DFT results

formula; symmetry; case; expt.; theory; remark; result
Al5Sb3Se3; Pmm2; +1.6% uniaxial strain along [010]; -; HLE17; -; harmonic average of the effective mass of holes over crystal directions 0.327 m_e
Ga3SbSTe5; R3m; -; -; r2SCAN+D3(BJ); doubtful: the result may have an error that comes from the set-up or the analysis; average distance from the Ga site to its first coordination shell 2.768 angstrom
Sc4SiPS2; F222; -; -; PET-OMat-S (machine-learned potential); -; cell volume per atom 18.7 Å3/atom
Zr-Al compound Zr5Al3; I4/mcm; -; -; DFT (LDA); -; computed energy band gap 0.00 eV
S; C2/c; +1.5% shear strain between [010] and [001]; -; HSE06+BSE; -; "electron–hole binding energy of the lowest direct excitonic state 0.665 eV; excitation energy of the lowest-lying bright excitonic state 2.467 eV"
Mg-Ir-Pt-Al compound Mg4IrPtAl2; P-6m2; -; -; DFT (r2SCAN); -; "unit-cell parameter a 4.322 angstrom; cell parameter along the c axis 8.666 angstrom; calculated density 6.377 g/cc; avg. NN distance r_NN 2.673 angstrom; minimum first-shell distance around Al 2.496 angstrom; largest Al–ligand distance in the first coordination shell 2.496 angstrom"
Cd-Zn-Ga compound Cd2Zn3Ga3; R32; -; -; PET-OMAD-S (machine-learned potential); without LO-TO splitting; ω_max(Γ) 202 cm^-1
zirconium tantalum telluride Zr2TaTe6; C2/m; under +1.5% shear between [100] and [010]; -; r2SCAN+D3(BJ); -; "avg. NN distance r_NN 2.844 angstrom; minimum first-shell distance around Zr 2.877 angstrom; largest Zr–ligand distance in the first coordination shell 2.896 angstrom"
Si5C; P2/m; -1.5% equibiaxial strain in (001); -; PET-OMAD-S (machine-learned potential); -; cell volume per atom 15.9 Å3/atom
tantalum sulfide TaS2; Pa-3; -; TaS2 (phase not stated): formation enthalpy -354 kJ/mol (298.15 K); SevenNet-l3i5 (machine-learned potential); doubtful: it includes the strain energy of another functional's geometry; enthalpy of formation -0.63 eV atom⁻¹
zirconium titanium iron arsenide Zr2Ti4FeAs2; Amm2; -; -; SevenNet-0 (machine-learned potential); -; softest optical mode frequency at q = 0 (negative if unstable) 78.35 cm^-1
Ru-Ir-Co compound Ru2Ir3Co; Amm2; +1% strain applied along the [100] axis; -; SevenNet-0 (machine-learned potential); -; cell volume per atom 13.9 Å3/atom
Sc3GeN2; P6_3/mmc; -; -; SCAN+rVV10; doubtful: it includes the strain energy of another functional's geometry; enthalpy of formation -1.79 eV atom⁻¹
MgHg4S2Se3; R3m; -2.25% biaxial strain in the (0001) plane; -; DFT (r2SCAN); -; cell volume per atom 26.8 Å3/atom
barium copper selenide BaCu4Se3; Cmcm; (100) biaxial strain, ε_∥ = +3%, ε_⊥ = 0; -; DFT (LDA); -; density of states within about 0.4 eV of the Fermi energy 0.081 states/eV per atom
W6CoPtNi4; Amm2; -4.5% biaxial strain in the (100) plane, other dimensions held; -; DFT-PBEsol; -; "density of states within about 0.4 eV of the Fermi energy 0.735 states/eV per atom; elastic strain energy 136.4 meV atom⁻¹; average in-plane stress (σ_xx + σ_yy)/2 (tensile > 0) -40.81 GPa"
Co7Ge; Fm-3m; -; -; optB86b-vdW; doubtful: it includes the strain energy of another functional's geometry; enthalpy of formation -0.01 eV atom⁻¹
Cd2Cu2PAs; P-6m2; at the lattice parameters of Ca2Cu2PAs; -; DFT (r2SCAN); -; "power reflection coefficient at 589 nm 51.96 %; refractive index n (λ = 589 nm) 3.296; Im(ñ) at 589 nm 2.998; refractive index n (λ = 193 nm) 1.096; Im(ñ) at 193 nm 2.056"
Zr-Mn-In compound ZrMn4In; F-43m; magnetic configuration: parallel; -; DFT-PBEsol; -; "unit-cell parameter a 6.870 angstrom; calculated density 8.721 g/cc; avg. NN distance r_NN 2.555 angstrom"
U2NBiTe2; P-4m2; -; -; DFT-PBEsol; -; cell volume per atom 23.8 Å3/atom
tantalum iron phosphide Ta4FeP; P4/mcc; +1.2% equibiaxial strain in (001); -; DFT-PBEsol; -; computed energy band gap 0.00 eV
MnGe4S5; I4; at the lattice parameters of MnGe4Se5; -; hybrid DFT (HSE06); -; maximum atom-resolved spin moment 4.481 Bohr magnetons
Zr-Ru-Fe-Sn compound ZrRuFeSn; P4_2/mmc; -; -; DFT-PBEsol; -; "density of states within about 0.4 eV of the Fermi energy 0.387 states/eV per atom; configurational energy (F-43m ordering taken as zero) 4.935 meV atom⁻¹"
Pt-Mn compound Pt3Mn4; R3; under an applied pressure of 5 GPa; -; DFT-PBEsol; "not the ground state; doubtful: the cells may be in different spin or electronic states, so their differences needn't come from the stated change"; volume change -6.964 %
Ta-Hf-W compound TaHfW4; C2/m; -; -; RPA@r2SCAN; -; enthalpy of formation -0.01 eV atom⁻¹
NbZrGe2O8; P-42m; -; -; MACE-MPA-0 (machine-learned potential); -; cell volume per atom 11.0 Å3/atom
Cu-Ga-Al compound Cu5GaAl4; P4/mmm; -; -; SOGGA; -; enthalpy of formation -0.14 eV atom⁻¹
cubic perovskite PbSnO3; Pm-3m; -; PbSnO3 (Fd-3m): band gap 2.8 eV (powder, UV-vis diffuse reflectance); DFT (r2SCAN); doubtful: two programs disagree under PBEsol; computed energy band gap 2.19 eV
calcium tin telluride CaSn2Te3; P-3m1; -; -; GLLB-SC; -; harmonic average of the effective mass of holes over crystal directions 0.168 m_e
cubic CsPbBr3; Pm-3m; +1% strain applied along the [110] axis; -; DFT (r2SCAN); -; computed lowest direct bandgap 2.035 eV
ZnCd5S2Te4; P3m1; -; -; PET-OMat-S (machine-learned potential); without LO-TO splitting; ω_max(Γ) 282 cm^-1
Mn4Fe; I4/m; -; -; DFT (r2SCAN); -; "density of states within about 0.2 eV of the Fermi energy 0.980 states/eV per atom; spin polarization around the Fermi energy 54.36 %; maximum atom-resolved spin moment 2.321 Bohr magnetons"